Cd4MnTe5 (space group Imm2, no. 44) by HSEsol -> largest spin moment on one atom 4.472 μB
Cu5FeO4 (space group Aea2, no. 41) by PBE+U -> largest spin moment on one atom 4.120 μB
Eu2Y4Ag5Ga17 (space group C2/m, no. 12) by PBE+U -> largest spin moment on one atom 6.710 μB
VTaO4 (space group P-4m2) by PBE (remark: doubtful) -> largest spin moment on one atom 1.519 μB
LiMnPO4 (LMP) (space group R-3, no. 148) by PBEsol (remark: not the ground state) -> largest spin moment on one atom 4.466 μB, energy relative to the Pnma structure 75.06 meV/atom; vs lab value: LiMnPO4 (olivine, Pnma): ordered moment = 5.2 μB (for Mn, neutron diffraction)
In2Mn5C3 (space group R-3m, no. 166) by PBE -> largest spin moment on one atom 2.370 μB
Suzuki phase Na6MnCl8, +3% strain along [110], no Poisson relaxation by PBEsol -> largest spin moment on one atom 4.340 μB, energy relative to the unstrained cell 2.365 meV/atom, uniaxial stress, positive in tension 1.058 GPa
Lu8MnZn3 (space group P63mc) by PBE -> largest spin moment on one atom 1.510 μB
LuNi3Si7 (space group R-3c, no. 167) by PBE -> largest spin moment on one atom 0.000 μB
double perovskite Ba2NiMoO6, under 4.5 GPa pressure by PBEsol -> largest spin moment on one atom 1.596 μB; vs lab value: Ba2NiMoO6 (Fm-3m): ordered moment = 2.04 μB (for Ni, by neutron diffraction, on a powder)
TiMn2As (space group I4_1/amd, no. 141) by PBE -> largest spin moment on one atom 0.010 μB
pyrochlore gadolinium stannate, -3% biaxial strain parallel to (001) by PBE -> largest spin moment on one atom 6.773 μB, energy relative to the unstrained cell 26.04 meV/atom, mean in-plane stress, positive in tension -10.38 GPa; vs lab value: unstrained Gd2Sn2O7 (pyrochlore, Fd-3m): ordered moment = 6 μB (for Gd, 0.1 K, powder neutron diffraction)
NaTiSSe (space group Pmm2, no. 25), +3% (001) biaxial strain, out-of-plane dimension fixed by r2SCAN -> largest spin moment on one atom 0.933 μB
ferric phosphate-II, +2% (001) biaxial strain, out-of-plane dimension fixed by PBE -> largest spin moment on one atom 3.995 μB, energy relative to the unstrained cell 6.486 meV/atom, mean in-plane stress, positive in tension 4.923 GPa; vs lab value: FePO4 (Pnma): ordered moment = 4.15 μB (for Fe, at 2 K, by neutron diffraction, on a powder)
MnGa2PbO6 (space group R-3, no. 148), under 3 GPa pressure by r2SCAN -> largest spin moment on one atom 2.840 μB
Cs2Bi2Fe2O7 (space group P-3m1, no. 164) by r2SCAN -> largest spin moment on one atom 3.940 μB